Formula; Space group; Case; Theory; Result; observed
ZrS2I2; P-1; -; DFT-LDA; CBM effective mass 1.64 m_0; -
HfWSi; P-62m; -; PET-OMat-S (machine-learned potential); bulk modulus 192 GPa; -
ordered Sn0.6Ge0.1Si0.3; R3m; biaxial ε∥ = -1.5%, (0001) plane; DFT (PBEsol); average volume per atom 28.1 Å³/atom; -
C26H8F4N4S2; P21/c; under an applied pressure of 0.5 GPa; rVV10; computed VBM–CBM gap 0.26 eV; -
Ru7Pt; Fmm2; +2% uniaxial strain along [010]; PET-MAD-S 1.6 (machine-learned potential); average volume per atom 13.9 Å³/atom; -
HfV4Mo; Cmmm; at the lattice parameters of TiV4Mo; r2SCAN meta-GGA; bulk modulus 219 GPa; -
perovskite SrSnO3; Pnma; -; DFT (PBEsol); average volume per atom 13.2 Å³/atom; volume 13.13 Å³/atom (diffraction)
Ca4P2ClI; R-3m; -; r2SCAN meta-GGA; CBM effective mass 0.48 m_0; -